Computed values

[HSEsol] tetragonal LaC2 (I4/mmm): average volume per atom = 16.6 A^3/atom; vs measured: volume = 16.95 Å³/atom (diffraction)
[BLYP] braunite Mn7SiO12: average volume per atom = 10.9 A^3/atom; vs measured: volume = 10.19 Å³/atom (diffraction)
[r2SCAN] FeBr2 (P-3m1): average volume per atom = 26.5 A^3/atom; vs measured: volume = 25.63 Å³/atom (293 K, diffraction)
[AM05] RbAuI3 (C2/m): average volume per atom = 42.5 A^3/atom; vs measured: volume = 40.85 Å³/atom (295 K, diffraction)
[r²SCAN-L] kesterite CZGeSe: average volume per atom = 22.1 A^3/atom; vs measured: Cu2ZnGeSe4 (I-42m): volume = 21.73 Å³/atom (diffraction)
[vdW-DF3-opt2] tetragonal TlAgTe2 (#119): average volume per atom = 29.1 A^3/atom; vs measured: volume = 29.23 Å³/atom (diffraction)
[r²SCAN0] wurtzite aluminium nitride (#186): average volume per atom = 10.2 A^3/atom; vs measured: volume = 10.43 Å³/atom (diffraction)
[revPBE] rhombohedral bismuth(III) iodide (remark: it relaxed far from the starting structure): average volume per atom = 66.9 A^3/atom; vs measured: volume = 42.23 Å³/atom (diffraction)
[PBE+D3] monoclinic Cs2ZnGe3S8 (#14) (remark: it relaxed far from the starting structure): average volume per atom = 27.3 A^3/atom; vs measured: volume = 27.55 Å³/atom (293 K, diffraction)
[PET-OMATPES (a learned potential that was trained on r²SCAN), at its own relaxed structure and not DFT's] calcite-type manganous carbonate: average volume per atom = 10.2 A^3/atom; vs measured: volume = 10.32 Å³/atom (diffraction)
[BEEF-vdW] Au2HfAl (Fm-3m): average volume per atom = 18.3 A^3/atom
[PET-OMATPES (a learned potential that was trained on r²SCAN), at its own relaxed structure and not DFT's] LaOs2 (P63/mmc): average volume per atom = 19.2 A^3/atom; vs measured: LaOs2 (Fd-3m): volume = 19.29 Å³/atom (diffraction)
[r²SCAN-L] cubic SrF2 (Fm-3m): average volume per atom = 16.2 A^3/atom; vs measured: volume = 16.26 Å³/atom (diffraction)
[PBE] orthorhombic tetraindium tritelluride (In4Te3) (#58): average volume per atom = 33.8 A^3/atom; vs measured: volume = 31.62 Å³/atom (diffraction)
[PET-OMat (a learned potential that was trained on PBE), at its own relaxed structure and not DFT's] α-zirconium monosilicide (#62): average volume per atom = 17.7 A^3/atom; vs measured: volume = 17.41 Å³/atom (diffraction)
[MS2] cubic double perovskite barium zinc tungstate: average volume per atom = 13.3 A^3/atom; vs measured: volume = 13.37 Å³/atom (diffraction)
[LDA] zircon-type lutetium vanadate: average volume per atom = 12.2 A^3/atom; vs measured: volume = 12.80 Å³/atom (298 K, diffraction)
[PBE+D3] zeta-Fe2N-type vanadium hemicarbide: average volume per atom = 10.6 A^3/atom; vs measured: volume = 10.99 Å³/atom (diffraction)
[optB88-vdW] cubic Laves phase lanthanum dialuminide (#227): average volume per atom = 22.5 A^3/atom
[SCAN] hexagonal CaTa4O11 (#182): average volume per atom = 12.8 A^3/atom; vs measured: volume = 12.81 Å³/atom (diffraction)
[SCAN] AlVTe2O8 (P21/c): average volume per atom = 12.9 A^3/atom; vs measured: volume = 13.05 Å³/atom (298 K, diffraction)
[AFQMC] thorianite (thorium(IV) oxide), r2SCAN-optimized structure (remark: in a supercell of 6 atoms, carried to the infinite crystal by the RPA): average volume per atom = 14.7 A^3/atom; vs measured: volume = 14.57 Å³/atom (diffraction)
[SCAN] tetragonal Tl6SI4 (#128): average volume per atom = 38.0 A^3/atom; vs measured: volume = 36.69 Å³/atom (293 K, diffraction)
[rev-vdW-DF2] tetragonal PtHg2 (#123): average volume per atom = 22.5 A^3/atom; vs measured: volume = 21.33 Å³/atom (diffraction)
[revTPSS] tetragonal LaOCl (P4/nmm): average volume per atom = 19.4 A^3/atom; vs measured: volume = 19.47 Å³/atom (293 K, diffraction)
[PBEsol] monoclinic K2CuIn3Se6 (#15): average volume per atom = 28.8 A^3/atom; vs measured: volume = 28.88 Å³/atom (293 K, diffraction)
[AM05] β-germanium disulphide (#14) (remark: it relaxed far from the starting structure): average volume per atom = 41.0 A^3/atom; vs measured: volume = 25.78 Å³/atom (diffraction)
[vdW-DF-cx] orthorhombic Rh2Si (#62): average volume per atom = 13.1 A^3/atom
[B3LYP] HoRh (Pm-3m): average volume per atom = 20.1 A^3/atom; vs measured: volume = 19.44 Å³/atom (diffraction)
[HSE06+D3] tetragonal dodecacalcium hepta-aluminate (Ca12Al14O33) (#82): average volume per atom = 14.2 A^3/atom
[PET-MAD (a learned potential that was trained on r²SCAN), at its own relaxed structure and not DFT's] orthorhombic LaAu (#62): average volume per atom = 27.5 A^3/atom
[LDA] orthorhombic ZrSnS3 (#62): average volume per atom = 22.2 A^3/atom; vs measured: volume = 23.63 Å³/atom (295 K, diffraction)